Within r2SCAN meta-GGA, Ca4CoN4 (#87) is found to have a calculated band gap of 0.72 eV.
Ba2TaO5 (#2) was studied in r2SCAN meta-GGA, where its calculated band gap equals 3.38 eV.
Ni6Pd8In (#147) was studied in r2SCAN meta-GGA, where its calculated band gap equals 0.00 eV.
Within HSE06 hybrid DFT, barićite (Mg3(PO4)2·8H2O) is found to have a calculated band gap of 7.08 eV.
Within r²SCAN+rVV10, diantimony tritelluride (Sb2Te3) (#62) is found to have a calculated band gap of 0.58 eV. In the lab, Sb2Te3 (rhombohedral, R-3m) shows a band gap of 0.3 eV.
Ga2GeO5 (#166) was studied in r2SCAN meta-GGA, where its calculated band gap equals 3.70 eV.
Within HSE06 hybrid DFT, GdBiO3 (R-3) is found to have a calculated band gap of 3.89 eV. Experimentally, GdBiO3 (fluorite-type cubic, Fm-3m) has a band gap of 2.25 eV (powder, UV-Vis diffuse reflectance).
Fe2Au5As3 (Pm) was studied in r²SCAN+rVV10, where its calculated band gap equals 0.00 eV.
Within r²SCAN+rVV10, RhGa3P2 (#12) is found to have a calculated band gap of 0.00 eV.
Cs5Li3Al6TiF30 (#8) was studied in HSE06 hybrid DFT, where its calculated band gap equals 3.23 eV.
Within HSE06 hybrid DFT, K2P7I11 (#1) is found to have a calculated band gap of 2.41 eV.
Within HSE06 hybrid DFT, lanthanum zirconium oxide pyrochlore is found to have a calculated band gap of 5.60 eV.
Within r²SCAN+U, TiVO4 (P21) is found to have a calculated band gap of 1.02 eV.
YBiSe3 (P21/m) (no spin) was studied in r²SCAN+rVV10, where its calculated band gap equals 0.89 eV.
NaCaSb (#62) was studied in HSE06 hybrid DFT, where its calculated band gap equals 1.73 eV.
Ag2ScInTe4 (#82) was studied in r²SCANh, where its calculated band gap equals 1.88 eV.
CuFeO(AsO4) (#58) was studied in r2SCAN meta-GGA, where its calculated band gap equals 1.51 eV.
GeWO4 (Pnna) was studied in r²SCANh, where its calculated band gap equals 2.32 eV.
NaOH·H2O (#12) was studied in HSE06 hybrid DFT, where its calculated band gap equals 5.92 eV.
YScHfSe5 (Cmc21) was studied in r²SCAN+rVV10, where its calculated band gap equals 0.51 eV.
GeSi2Te5 (P21/c) was studied in HSE06+D3, where its calculated band gap equals 0.85 eV.
Within r2SCAN meta-GGA, BaPt2O5 (#12) is found to have a calculated band gap of 0.00 eV.
CrXeF6 (#14) was studied in r²SCAN+rVV10, where its calculated band gap equals 1.24 eV.
La2ZnNiS6 (#14) was studied in r²SCAN+rVV10, where its calculated band gap equals 0.36 eV.